Computed values

According to r²SCAN, Nb4Au in C2/m has a density of states within about 0.2 eV of the Fermi level of 0.875 states/eV per atom.

At the PBEsol level, hexagonal Ga3Pd2Sr in No. 191 shows a lowest optical phonon at the zone centre (negative if imaginary) of 77.72 cm⁻¹, a resistivity from phonons at 300 K (in the basal plane) of 28.04 μΩ cm, a resistivity from phonons at 300 K (along c) of 23.53 μΩ cm, an electron-phonon coupling constant λ of 0.742 and an electrons' mean free path at 300 K of 4.784 nm.

According to HSEsol+SOC, Ga3AlN4 in R3m (+1.6% uniaxial strain along [11-20]) has a theoretical band gap of 3.44 eV. In experiments on Ga3AlN4 (alloy, P63mc), the band gap is 3.95 eV (film, 106 nm, 300 K, spectroscopic ellipsometry).

According to MACE-MPA-0 (machine-learned potential), tetragonal Ir6RuHf in No. 123 has an elastic constant C44 of 218.1 GPa, a Poisson's ratio (Hill average) of 0.267, a longitudinal speed of sound in a polycrystal of 5.327 km/s, a transverse speed of sound in a polycrystal of 3.004 km/s and an elastic Debye temperature of 403.7 K.